Calculated properties

HSE06@PBE gives SiH [P-3m1, trigonal] a computed Eg (direct) of 2.900 eV.

DFT-LDA gives LaIn2N3 [P-3m1, trigonal] a computed width of the largest electronic gap close to EF of 0.344 eV and a computed E_LUMO − E_HOMO of 0.344 eV.

GGA-PBE gives Li2TaNbO6 [R3] a formation energy per atom of -2.67 eV/atom.

LDA (VWN) predicts that Ca3Au [Pnma] has a mean density of states in a window of roughly ±0.4 eV centred on EF of 0.860 states/eV per atom.

AM05 predicts that an In dopant on a Cd site (In_Cd) in Li2AuCd [Fm-3m, cubic] (1 in 8) has a mean density of states in a window of roughly ±0.4 eV centred on EF of 0.288 states/eV per atom.

rSCAN gives an Au dopant on a Co site (Au_Co) in fluorite-type cobalt disilicide [Fm-3m, cubic] (1 in 8) a mean density of states in a window of roughly ±0.4 eV centred on EF of 0.256 states/eV per atom.

GGA-PBE gives a neutral Si vacancy (V_Si) (site 1 of 2) in YSi2TaO8 [I-4m2, tetragonal] (36-atom cell, from the pure elements) (remark: doubtful: it includes the strain energy of another functional's geometry) a formation energy of 10.42 eV.

HSE gives a Se dopant on a Cl site (Se_Cl) in LaCl3 (lanthanum chloride) [P-3, trigonal] (1 in 18) a computed width of the largest electronic gap close to EF of 2.595 eV, a computed E_LUMO − E_HOMO of 1.853 eV, a total spin moment per cell of 1 μ_B and a maximum spin magnetic moment on a single atom of 0.510 μ_B. When undoped LaCl3 (P63/m) is measured, the band gap is 7.0 eV.

revPBE+D3 predicts that MgIn2Sn [Cmmm, orthorhombic] (remark: doubtful) has a mean density of states in a window of roughly ±0.4 eV centred on EF of 0.423 states/eV per atom.

r2SCAN+SOC predicts that VW3(0 1 0) [Cmmm, orthorhombic] (4.4 Å film) (remark: doubtful: it includes the strain energy of another functional's geometry) has a surface energy γ of 3.37 J/m^2.

GFN1-xTB (tight binding) predicts that Nb2W2S3Se5 [P3m1, trigonal] has a mean density of states in a window of roughly ±0.4 eV centred on EF of 0.539 states/eV per atom.

BLYP gives the (100) surface of V2RuCoSi2 [Pmn21] (7.4 Å film) (remark: doubtful: it includes the strain energy of another functional's geometry) a surface energy γ of 1.82 J/m^2.